According to PBEsol, a (001)-oriented slab of ZnP₂ (~14 Å thick) has an IP of 5.07 eV.
According to HSE06, the Na₂ThF₆(101̄0) surface (P6̄2m, No. 189) (10.4-Å-thick slab) has an IP of 9.44 eV.
According to PBEsol, a free-standing 2D crystal of SnSe₂ has an IP of 6.09 eV.
According to vdW-DF-cx, the AlN(112̄0) surface (7.8-Å-thick slab) has an IP of 5.71 eV. Measurements on AlN (P63mc) find an ionisation energy of 9.5 eV (air-exposed epitaxial film, unchanged after sputter and anneal, synchrotron ARUPS).
At the r2SCAN level, a free-standing 2D crystal of Al₂Ga₂Te₂SeS (remark: doubtful) shows an IP of 5.84 eV.
At the HSE06 level, the rock-salt CaSe(110) surface (Fm3̄m, No. 225) (4.2-Å-thick slab) shows an IP of 5.52 eV.
According to PBEsol, the ferroelectric orthorhombic ZrO₂(100) surface (5.3-Å-thick slab) has an IP of 7.37 eV.
At the HSE06 level, the (110) surface of zinc-blende GaSb (F-43m) (10.8 Å film) shows an IP of 4.88 eV. When it is measured, the ionisation energy is 4.76 eV (single crystal, (110) face, photoelectric threshold).
At the PBE+D3(BJ)+U level, the ZnO(110) surface (F4̄3m, No. 216) (9.8-Å-thick slab) shows an IP of 6.29 eV. In the lab, ZnO (P63mc) shows an ionisation energy of 7.4 eV.
According to PBE+D3, a free-standing 2D crystal of Ga₂TeSe (R3m, No. 160) (3L) (remark: doubtful) has an IP of 4.27 eV.
At the PBEsol level, the Sc₂TaNbO₈(001) surface (Immm, No. 71) (3.4-Å-thick slab) shows an IP of 6.44 eV.
According to PBE, the (100) surface of PbBr2 (P42/mnm) (17.6 Å film) has an IP of 6.54 eV.
According to PBE, the (100) surface of ZnSiO3 (C2/m) (11.8 Å film) has an IP of 6.34 eV.
According to optB88-vdW, the Sc₃Al₂N₅(110) surface (I4/mmm, No. 139) (6.5-Å-thick slab) has an IP of 3.67 eV.
According to HSE06@PBE, the (11-20) surface of wurtzite CdS (P63mc) (6.3 Å film) has an IP of 6.76 eV. In the lab, CdS (P63mc) shows an ionisation energy of 7.26 eV (photoemission).
At the r2SCAN level, a free-standing 2D crystal of 2H-SnS₂ (P3̄m1, No. 164) (2L) shows an IP of 7.05 eV. In experiments on SnS2 (P-3m1), the ionisation energy is 6.44 eV (single crystal, 300 K, slight surface contamination, possible band bending, XPS).
At the r2SCAN level, the (100) surface of In4GaSb5 (I-4m2) (9.3 Å film) shows an IP of 4.74 eV.
According to revPBE, the Sc₂GaN₃(010) surface (Immm, No. 71) (6.7-Å-thick slab) has an IP of 3.95 eV.
According to HSE06@PBE, a sheet of SnPtS4 (P2/m) (1 layer) has an IP of 6.69 eV.
According to HSE06@PBE, the (001) surface of gamma-TeO2 (P212121) (8.8 Å film) has an IP of 7.89 eV.
At the r2SCAN+D3(BJ)-ATM level, the (10-10) surface of NaBaP (P-62m) (6.8 Å film) shows an IP of 2.58 eV.
According to PBE+D3(BJ), a sheet of BiSbBr6 (C2) (1 layer) has an IP of 6.76 eV.
According to PBE+D3(BJ), a free-standing 2D crystal of ε-GaTe (P6̄m2, No. 187) (3L) has an IP of 4.69 eV. Experiment gives GaTe (C2/m) an ionisation energy of 4.95 eV.
At the r2SCAN+rVV10 level, a free-standing 2D crystal of FeOCl-type ZrNI (2L) shows an IP of 6.15 eV.
According to r2SCAN+rVV10, a free-standing 2D crystal of CdTeMoO₆ (P4̄2₁m, No. 113) (2L) has an IP of 8.31 eV.
At the HSE06@PBE level, the neutral Se vacancy (V_Se) (site 2 of 6) in a sheet of Bi₃SbSe₆ (calculated in a cell of 20 atoms) (remark: doubtful) shows an IP of 5.10 eV.
According to PBEsol, a free-standing 2D crystal of HfPtS₄ has an IP of 6.01 eV.
According to PBE, the (010) surface of HfO2 (Pca21) (15.2 Å film) has an IP of 7.05 eV.
According to LDA, a free-standing 2D crystal of skippenite (Bi₂Se₂Te) (1-layer slab) has an IP of 5.94 eV.
According to PBE+D3(BJ), a free-standing 2D crystal of InGaSe₂ (P3̄m1, No. 164) (3L) (remark: doubtful) has an IP of 5.53 eV.
According to BLYP, the InScO₃(001) surface (C2/m, No. 12) (13.1-Å-thick slab) has an IP of 6.28 eV.
According to PBEsol, the Rb₄HCl₃(110) surface (P4/mmm, No. 123) (12.9-Å-thick slab) has an IP of 3.94 eV.